DFT results

DFT (PBEsol) run on K2Au2Se3S (Amm2) finished: hole effective mass (harmonic mean over directions) = 1.625 m0, Voigt–Reuss–Hill shear modulus = 11.51 GPa, E_VRH = 29.83 GPa, highest phonon frequency at q = 0 for the cell used in the calculation = 308.1 cm-1, formation energy referenced to the P4/mbm phases of KAuSe2 and KAuS2 = 3.346 meV/atom, Poisson's ratio from the Hill-averaged bulk and shear moduli = 0.296
DFT-LDA run on Sr2SbH (P4/nmm, No. 129) finished: hole effective mass (harmonic mean over directions) = 0.511 m0
r2SCAN+D3(BJ) run on ordered MoTe0.25S0.25Se1.5 (Cm, No. 8) finished: hole effective mass (harmonic mean over directions) = 0.947 m0, highest phonon frequency at q = 0 for the cell used in the calculation = 409.4 cm-1, formation energy referenced to the C2/m phases of Mo2SSe3 and Mo2TeSe3 = 2.476 meV/atom
r2SCAN meta-GGA run on In6PAs5 (C222) (remark: doubtful: the gap is so narrow that the bands may be inverted) finished: hole effective mass (harmonic mean over directions) = 0.047 m0
BEEF-vdW run on ordered Rb0.5K0.5BiF4 (C2/m, No. 12) (remark: doubtful) finished: hole effective mass (harmonic mean over directions) = 4.095 m0
WC run on KAgZnSeS (P-1, No. 2) finished: hole effective mass (harmonic mean over directions) = 0.556 m0
DFT-LDA run on BiSbS2Br2 (P-1, No. 2) finished: hole effective mass (harmonic mean over directions) = 0.997 m0, Voigt–Reuss–Hill shear modulus = 15.55 GPa, E_VRH = 40.11 GPa, highest phonon frequency at q = 0 for the cell used in the calculation = 305.3 cm-1, Poisson's ratio from the Hill-averaged bulk and shear moduli = 0.290
vdW-DF3-opt2 run on Mg4SnZnO6 (P-3m1, No. 164) finished: hole effective mass (harmonic mean over directions) = 1.752 m0
r2SCAN-L run on ordered AlP0.25As0.5Sb0.25 (P-4m2, No. 115) (remark: doubtful) finished: hole effective mass (harmonic mean over directions) = 0.295 m0
DFT-LDA run on LaSi2NbO8 (I-4m2, No. 119) (remark: doubtful) finished: hole effective mass (harmonic mean over directions) = 1.172 m0
AM05 run on RbKBaSnI6 (R3, No. 146) finished: hole effective mass (harmonic mean over directions) = 1.152 m0
DFT-LDA run on CaCu2SiTe4 (I-42m, No. 121) finished: hole effective mass (harmonic mean over directions) = 0.440 m0, stiffness matrix element C11 = 68.89 GPa, stiffness matrix element C12 = 57.39 GPa, stiffness matrix element C13 = 44.89 GPa, stiffness matrix element C33 = 51.04 GPa
DFT (PBEsol) run on Y3Sc2InN6 (P3m1, No. 156) finished: hole effective mass (harmonic mean over directions) = 0.424 m0, Voigt–Reuss–Hill shear modulus = 117.2 GPa, E_VRH = 289.7 GPa, stiffness matrix element C11 = 351.5 GPa, stiffness matrix element C12 = 105.5 GPa
HSE06 hybrid DFT run on RbSnInCl6 (P312) (remark: doubtful) finished: hole effective mass (harmonic mean over directions) = 6.850 m0
DFT (PBEsol) run on ordered CsBr0.75I0.25 (Cmmm, No. 65) (remark: doubtful) finished: hole effective mass (harmonic mean over directions) = 1.704 m0
DFT-LDA run on NaAlSe2 (C2, No. 5) finished: hole effective mass (harmonic mean over directions) = 1.555 m0
DFT (PBEsol) run on Mg2CuGaSe4 (I-42m) finished: hole effective mass (harmonic mean over directions) = 0.427 m0, Voigt–Reuss–Hill shear modulus = 19.87 GPa, E_VRH = 53.46 GPa, stiffness matrix element C11 = 72.29 GPa, stiffness matrix element C12 = 50.35 GPa
rMS-RPBEl run on LiHfRhPb (F-43m, No. 216) finished: hole effective mass (harmonic mean over directions) = 0.529 m0
r2SCAN+D3(BJ) run on PoSe2 (C2/m, No. 12) (remark: doubtful) finished: hole effective mass (harmonic mean over directions) = 0.183 m0
r2SCAN meta-GGA run on ordered Mg0.5Hg0.5S (Pmn21, No. 31) (remark: doubtful) finished: hole effective mass (harmonic mean over directions) = 0.685 m0
HSE06 hybrid DFT run on Y4N2Br5Cl (Cm) finished: hole effective mass (harmonic mean over directions) = 2.767 m0, formation energy referenced to the C2/m phases of Y2NCl3 and Y2NBr3 = -1.519 meV/atom
r2SCAN meta-GGA run on MgAu2SiSSe3 (Cm, No. 8) finished: hole effective mass (harmonic mean over directions) = 0.502 m0
HSE06 hybrid DFT run on RbMgAgTe2 (I-4m2) (remark: doubtful) finished: hole effective mass (harmonic mean over directions) = 0.874 m0
r2SCAN meta-GGA run on Bi2SO6 (C2/c) finished: hole effective mass (harmonic mean over directions) = 1.350 m0
PBEsol+D3(BJ) run on ordered MgS0.6Te0.4 (Imm2, No. 44) finished: hole effective mass (harmonic mean over directions) = 0.579 m0
r2SCAN-L run on ordered Sn0.5Si0.25Ge0.25O2 (I-4m2, No. 119) finished: hole effective mass (harmonic mean over directions) = 2.859 m0
TASK run on LuScSe2BrCl (Pmm2, No. 25) (remark: doubtful) finished: hole effective mass (harmonic mean over directions) = 0.674 m0
r2SCAN+rVV10 run on ordered Mg0.25Cd0.5Zn0.25O (Imma, No. 74) finished: hole effective mass (harmonic mean over directions) = 0.770 m0
optPBE-vdW run on SnPSe (Immm) (remark: doubtful: the gap is so narrow that the bands may be inverted) finished: hole effective mass (harmonic mean over directions) = 0.700 m0
GAM run on SrCaPbSnO6 (Pc) (remark: doubtful) finished: hole effective mass (harmonic mean over directions) = 3.886 m0
rMGGAC run on ZrAuGa (F-43m, No. 216) finished: hole effective mass (harmonic mean over directions) = 0.593 m0
r2SCAN meta-GGA run on zinc diphosphide (ZnP2) (I4122, No. 98) finished: hole effective mass (harmonic mean over directions) = 0.265 m0; vs observed: ZnP2 (P21/c): hole mass 4.27 m_e (along a, exciton reflectivity and transmission spectra)